Simulation summary

Task: estimate the PET-MAD-S 1.6+D3(BJ) (machine-learned potential) result for ordered Hf0.5Zr0.5RhAs (R3m, No. 160) (remark: without LO-TO splitting).
Answer: highest Γ-point phonon frequency 236 1/cm

Q: What does PBEsol give for Ca5VO6 (C2/m, No. 12) (+2% uniaxial strain parallel to [010]) (remark: not the ground state; without LO-TO splitting)?
A: The highest Γ-point phonon frequency is 471 1/cm.

Q: What does vdW-DF3-opt2 give for Na2HgSiTe4 (I-42m) (remark: without LO-TO splitting)?
A: The highest Γ-point phonon frequency is 358 1/cm.

Task: estimate the PBEsol result for Zn3Al2S5Se (R3, No. 146) (remark: without LO-TO splitting).
Answer: highest Γ-point phonon frequency 430 1/cm

Task: estimate the r²SCAN result for Rh2Ni3 (Immm, No. 71) (remark: without LO-TO splitting).
Answer: highest Γ-point phonon frequency 246 1/cm

Task: estimate the HSE06 result for ordered RbAuSe0.5Te0.25S0.25 (Imm2, No. 44) (remark: without LO-TO splitting).
Answer: highest Γ-point phonon frequency 325 1/cm

Q: What does PET-OMat-S (machine-learned potential) give for InGa2N2As (P3m1, No. 156) (remark: without LO-TO splitting)?
A: The highest Γ-point phonon frequency is 598 1/cm.

Q: What does PBEsol give for Ga2Al4N3As3 (Cm, No. 8) (+1.6% uniaxial strain parallel to [100]) (remark: without LO-TO splitting)?
A: The highest Γ-point phonon frequency is 672 1/cm.

Task: estimate the PBEsol result for TiVGe (I4/mmm, No. 139) (+1% uniaxial strain parallel to [100]) (remark: without LO-TO splitting).
Answer: highest Γ-point phonon frequency 327 1/cm

Task: estimate the r²SCAN result for RuPSe (P21/c, No. 14) (P = 3 GPa) (remark: without LO-TO splitting).
Answer: highest Γ-point phonon frequency 393 1/cm

Task: estimate the HSE06 result for TiMoNi2Zn2 (P-3m1, No. 164) (remark: without LO-TO splitting).
Answer: highest Γ-point phonon frequency 282 1/cm

Task: estimate the PBEsol result for cadmium oxide (P3m1, No. 156) (remark: without LO-TO splitting).
Answer: highest Γ-point phonon frequency 453 1/cm
In experiments on CdO (rocksalt, Fm-3m), the highest zone-centre phonon is 262 cm⁻¹ (infrared measurements).

Task: estimate the HSE06 result for B2PAs (Pmc21, No. 26) ((001) biaxial strain, ε_∥ = +2.4%, ε_⊥ = 0) (remark: without LO-TO splitting).
Answer: highest Γ-point phonon frequency 770 1/cm

Q: What does PBEsol give for La2Ni2GeP (P-6m2, No. 187) (remark: without LO-TO splitting)?
A: The highest Γ-point phonon frequency is 273 1/cm.

Task: estimate the r²SCAN result for TlInCd2F4Cl2 (I4mm, No. 107) (P = 1 GPa) (remark: without LO-TO splitting).
Answer: highest Γ-point phonon frequency 423 1/cm

Task: estimate the PBEsol result for GaPTe2Se2 (P1) (remark: without LO-TO splitting).
Answer: highest Γ-point phonon frequency 380 1/cm

Task: estimate the r²SCAN result for Sr6S5Se (C2/m, No. 12) ((001) biaxial strain, ε_∥ = +2.25%, ε_⊥ = 0) (remark: without LO-TO splitting).
Answer: highest Γ-point phonon frequency 227 1/cm

Task: estimate the MACE-MPA-0 (machine-learned potential) result for Ca2AuPd (P4/mmm, No. 123) (remark: without LO-TO splitting).
Answer: highest Γ-point phonon frequency 179 1/cm

Q: What does r²SCAN give for MgZn2O3 (Imm2, No. 44) (remark: without LO-TO splitting)?
A: The highest Γ-point phonon frequency is 545 1/cm.

Q: What does MACE-MPA-0 (machine-learned potential) give for BaPdGa3 (I4mm) (remark: without LO-TO splitting)?
A: The highest Γ-point phonon frequency is 153 1/cm.

Task: estimate the PBEsol result for Ga2Al4PNAs4 (Cm, No. 8) (+4.5% shear, axes [001] and [010]) (remark: without LO-TO splitting).
Answer: highest Γ-point phonon frequency 608 1/cm

Task: estimate the r²SCAN result for ordered In0.25Al0.75As0.5Sb0.5 (R3m, No. 160) ((0001) in-plane biaxial strain of +3%) (remark: without LO-TO splitting).
Answer: highest Γ-point phonon frequency 357 1/cm

Q: What does r²SCAN+D3(BJ) give for PtAgC4N4 (Cmcm, No. 63) (keeping the NiAgC4N4 lattice) (remark: without LO-TO splitting)?
A: The highest Γ-point phonon frequency is 2363 1/cm.

Task: estimate the BEEF-vdW result for CaPd2AsP3 (Imm2) (+2.4% biaxial strain in the (001) plane) (remark: without LO-TO splitting).
Answer: highest Γ-point phonon frequency 455 1/cm